Benchmark for spinel LiMn2O4

### Volume
| source | value | notes |
|---|---|---|
| measured | 9.99 Å³/atom | diffraction |
| measured | 9.98 Å³/atom | diffraction |
| measured | 10.01 Å³/atom | 295 K, diffraction |
| measured | 9.99 Å³/atom | diffraction |
| PBEsol | 9.329 Å³/atom | calculated |
| PBE | 9.65 Å³/atom | calculated |
| PET-OMat-S (machine-learned potential) | 10.54 Å³/atom | calculated |
| r²SCAN | 9.37 Å³/atom | calculated |

### Band gap
| source | value | notes |
|---|---|---|
| measured | 1.2 eV | - |
| PBEsol | 0.00 eV | calculated |
| PBE | 0.00 eV | calculated |
| RPBE | 0.00 eV | calculated |
| r²SCAN | 0.00 eV | calculated |

### Density
| source | value | notes |
|---|---|---|
| measured | 4.2 g/cm³ | spinel, theoretical (X-ray) density |
| measured | 4.28 g/cm³ | spinel |
| measured | 4.1 g/cm³ | spinel |
| PBE | 4.19 g/cm³ | calculated |
| PBEsol | 4.598 g/cm³ | calculated |
| r²SCAN | 4.58 g/cm³ | calculated |